NiCo<sub>2</sub>Sn<sub>2</sub> (space group P3m1) was studied in OFR2, where its volume equals 15 Å³/atom. Ti<sub>6</sub>O (space group P-31m) (under uniaxial strain of +2% in the [11-20] direction) was studied in PBEsol, where its volume equals 15 Å³/atom. When unstrained Ti6O (P-31m) is measured, the volume is 15.43 Å³/atom (diffraction). CuAgCdSiS<sub>2</sub>Te<sub>2</sub> (space group C2) was studied in HISS+SOC, where its volume equals 25 Å³/atom. Within r²SCAN, Ac4Se3STe2 (space group Cm) is found to have a volume of 36 Å³/atom.